Computed values

formula, symmetry, system, functional, remark, computed energy band gap [eV], measured
rhombohedral TiSnPb2O6, "R3m, rhombohedral", -, HSE06, -, 3.97, -
wurtzite SiC, -, -, GW (G0W0 from PBE), -, 3.17, band gap = 3.3 eV (2H)
monoclinic GeSi7, "Cm, monoclinic", at 1 GPa, GFN1-xTB (tight binding), -, 0.41, -
GeSi5N8, I-4, -, PBE0@PBE, -, 5.88, -
β-Ge3N4, -, started as P63, GLLB-SC, -, 3.64, -
rhombohedral Sn2AuRhZr2, "R3m, rhombohedral", -, HSE06@PBE, -, 1.05, -
Cd2AsI, R3m, -, HSE06, -, 0.52, -
tetragonal TaScPb2O6, "P4/mmm, tetragonal", at 8 GPa, GLLB-SC, -, 3.62, -
BaSrTi2O6, Fm-3m, -, HSEsol, -, 3.03, "Ba0.5Sr0.5TiO3 (alloy, Pm-3m): optical gap = 3.96 eV (film)"
Janus SnSSe, "P3m1, trigonal", P3m1 order with 50% unlike pairs, rev-vdW-DF2, -, 0.69, "SnSSe (alloy, P-3m1): band gap = 1.59 eV (nanostructure, diffuse reflectance)"
hexagonal MoWS2Te2, "P-6m2, hexagonal", +0.8% biaxial strain in the (10-10) plane, HSE06, "doubtful: the step to a band edge, which was taken from another method's bands, may not hold here", 0.00, -
orthorhombic TiMoHfN3, "Imm2, orthorhombic", -, r²SCAN, -, 0.00, -